{"compound": "trigonal GaAlNP", "space_group": "P3m1, no. 156", "method": "PBE", "a-axis length [Å]": 3.544, "c-axis length [Å]": 5.857}
{"compound": "Zr2Fe", "space_group": "I4/mcm", "system": "(101) surface, 4.2 Å film", "method": "BLYP", "remark": "doubtful: it includes the strain energy of another functional's geometry", "E_surf [J/m2]": 1.38}
{"compound": "hexagonal In₂Bi", "space_group": "P6̄m2, no. 187", "method": "LDA", "DOS within ~0.2 eV of E_F [states/eV per atom]": 0.463, "average Fermi velocity [10⁵ m/s]": 10.02}
{"compound": "monoclinic CoPdSi₂", "space_group": "P2₁, no. 4", "method": "PBEsol", "a-axis length [Å]": 4.589, "cell length b [Å]": 4.610, "c-axis length [Å]": 4.603, "ρ_calc [g cm⁻³]": 7.558, "mean nearest-neighbor separation [Å]": 2.378, "β (conventional cell) [deg]": 91.82}
{"compound": "trigonal Ag₂LiCl₂Br(112̄0)", "space_group": "P3m1, no. 156", "system": "5.8 Å thick film", "method": "PET-OMat-S (machine-learned potential)", "E_surf [J/m2]": 0.02}
{"compound": "dhcp aluminum(0001)", "system": "4.6 Å thick film", "experiment": "Al (fcc, Fm-3m): work function = 4.19 eV", "method": "PBE", "work function Φ [eV]": 3.92}
{"compound": "orthorhombic PtPdGeSi(100)", "space_group": "Pmn2₁, no. 31", "system": "7.2 Å thick film", "method": "PBE+SOC", "remark": "doubtful: it includes the strain energy of another functional's geometry", "E_surf [J/m2]": 1.26}
{"compound": "trigonal CdZnTe₂(112̄0)", "space_group": "P3m1, no. 156", "system": "8.8 Å thick film", "method": "r²SCAN+D3(BJ)", "CBM depth below vacuum [eV]": 3.39}
{"compound": "r-BN", "space_group": "R3m", "experiment": "formation enthalpy = -247.6 kJ/mol, or -1.283 eV/atom (r-BN (rhombohedral), 298 K, derived from measured w-BN to r-BN transformation enthalpy, transformation enthalpy calorimetry)", "method": "LDA", "enthalpy of formation [eV per atom]": -1.55}
{"compound": "monoclinic ScGaO₃(100)", "space_group": "C2/m, no. 12", "system": "6.3 Å thick film", "method": "PBE", "E_surf [J/m2]": 0.47}
{"compound": "CuAu-type NiPt(110)", "system": "15.4 Å thick film", "method": "PBEsol", "remark": "doubtful: it includes the strain energy of another functional's geometry", "E_surf [J/m2]": 2.44}
{"compound": "vanadium dioxide", "system": "(100) slab, about 11 Å thick, with selenium in place of the outermost oxygen", "method": "PBE", "DOS within ~0.2 eV of E_F [states/eV per atom]": 0.443, "spin polarisation of the electronic states near the Fermi level [%]": 75.03, "maximum atom-resolved spin moment [μB]": 0.892}
{"compound": "corundum-type titanium(III) oxide(0001)", "system": "4.6 Å thick film", "method": "PBE", "remark": "doubtful: it includes the strain energy of another functional's geometry", "E_surf [J/m2]": 1.10}
{"compound": "orthorhombic antimony selenide", "space_group": "Pnma, no. 62", "system": "atomically thin sheet, 1 ML", "experiment": "Sb2Se3 (Pnma): electron affinity = 4.15 eV", "method": "LDA", "CBM depth below vacuum [eV]": 4.51}
{"compound": "rhombohedral chromium tribromide", "space_group": "R3̄, no. 148", "experiment": "ordered moment = 2.83 μB (rhombohedral BiI3 type, for Cr, polarized neutron diffraction)", "method": "LAK", "maximum atom-resolved spin moment [μB]": 3.031}
{"compound": "willemite-II silicon nitride", "system": "oxygen on the nitrogen site (O_{N}), dopant: O, 12.5%", "experiment": "undoped Si3N4 (amorphous): band gap = 5.0 eV (stoichiometric)", "method": "PBE", "computed width of the largest electronic gap close to E_F [eV]": 3.045, "computed energy of the lowest unoccupied state relative to the highest occupied state [eV]": 0.000}
{"compound": "ScCu2InO4", "space_group": "P-3m1", "system": "neutral In vacancy, under -1% of biaxial strain in the (0001) plane, 32-atom cell", "method": "LDA", "computed width of the largest electronic gap close to E_F [eV]": 1.818, "computed energy of the lowest unoccupied state relative to the highest occupied state [eV]": 0.000}
{"compound": "orthorhombic SnPbGe₂(100)", "space_group": "Pmn2₁, no. 31", "system": "8.8 Å thick film", "method": "PBEsol", "mean nearest-neighbor separation [Å]": 2.674, "z_max − z_min of the slab's atomic positions [Å]": 7.395, "closest atom–atom distance [Å]": 2.627}
{"compound": "monoclinic ScAl₂GaO₆", "space_group": "Cm, no. 8", "method": "PBEsol", "CBM effective mass [m₀]": 0.39}
{"compound": "tetragonal HfTiZr₂O₈", "space_group": "I4̄2m, no. 121", "system": "niobium on the hafnium site (Nb_{Hf}), 1/5 substitution", "method": "LDA", "remark": "doubtful: it includes the strain energy of another functional's geometry", "substitutional energy [eV]": 3.93}
{"compound": "pyrite palladium diselenide", "system": "copper on the palladium site (Cu_{Pd}), 1/8 substitution", "method": "PBEsol", "a-axis length [Å]": 6.137, "mean dopant-site bond length (CN = 6) [Å]": 2.546, "lattice volume change on a per-atom basis [%]": -0.664}
{"compound": "CrMo3C2N2", "space_group": "P-3m1", "system": "(11-20) surface, 4.2 Å film", "method": "PBEsol", "total magnetic moment per atom [μB/atom]": 0.07}
{"compound": "cubic CdAgZn₂", "space_group": "Fm3̄m, no. 225", "method": "vdW-DF2", "remark": "doubtful: it includes the strain energy of another functional's geometry", "mixing energy relative to AgZn and CdZn in the Pm3̄m structure [meV per atom]": 13.73}
{"compound": "monoclinic Hf₂TiC₃", "space_group": "P2/m, no. 10", "system": "vanadium on the titanium site, 1/4 substitution", "method": "r2SCAN", "DOS within ~0.4 eV of E_F [states/eV per atom]": 0.179}